{"formula": "hexagonal Ga3RuSc3Si2", "sg": "P-62m", "xc": "r²SCAN", "volume [A^3/atom]": 16.9}
{"formula": "C12H20O2", "sg": "P21", "xc": "r²SCAN+rVV10", "volume [A^3/atom]": 7.8}
{"formula": "BH3Se", "sg": "Pmc21", "xc": "r²SCAN+rVV10", "volume [A^3/atom]": 12.0}
{"formula": "rhombohedral PbNpP2O8", "sg": "R-3", "xc": "r²SCAN+U", "volume [A^3/atom]": 13.2}
{"formula": "monoclinic C9H12N2O5", "sg": "C2", "xc": "r²SCAN+rVV10", "volume [A^3/atom]": 8.5}
{"formula": "monoclinic Al2In5Ti4", "sg": "P2/m", "xc": "r²SCAN", "volume [A^3/atom]": 19.1}
{"formula": "La4PTe3", "sg": "Cmmm", "xc": "r²SCAN+rVV10", "volume [A^3/atom]": 32.2}
{"formula": "monoclinic SrBaSiSe4", "sg": "P2_1/m", "xc": "r²SCAN+rVV10", "volume [A^3/atom]": 28.8}
{"formula": "monoclinic TaOsTlO6", "sg": "Cm", "xc": "r²SCAN", "volume [A^3/atom]": 15.3}
{"formula": "Sc2PdCuIn4", "sg": "Amm2", "xc": "r²SCAN", "volume [A^3/atom]": 20.1}
{"formula": "RbCr(SeO4)2", "sg": "P-3", "xc": "r²SCAN", "volume [A^3/atom]": 15.2}
{"formula": "tetragonal Al2GaZn", "sg": "P4/mmm", "xc": "r²SCAN", "volume [A^3/atom]": 15.8}
{"formula": "orthorhombic Ga7Zn5La", "sg": "Imm2", "xc": "r²SCAN", "volume [A^3/atom]": 17.4}
{"formula": "monoclinic Hg2AsCl2", "sg": "C2/m", "xc": "r²SCAN+rVV10", "volume [A^3/atom]": 25.4, "experiment": "volume 25.18 Å³/atom (diffraction)"}
{"formula": "tetragonal GaNi9Nb2", "sg": "P4/mmm", "xc": "r²SCAN", "volume [A^3/atom]": 11.7}
{"formula": "orthorhombic Zr3Mg2Sc3", "sg": "Immm", "xc": "r²SCAN", "volume [A^3/atom]": 23.5}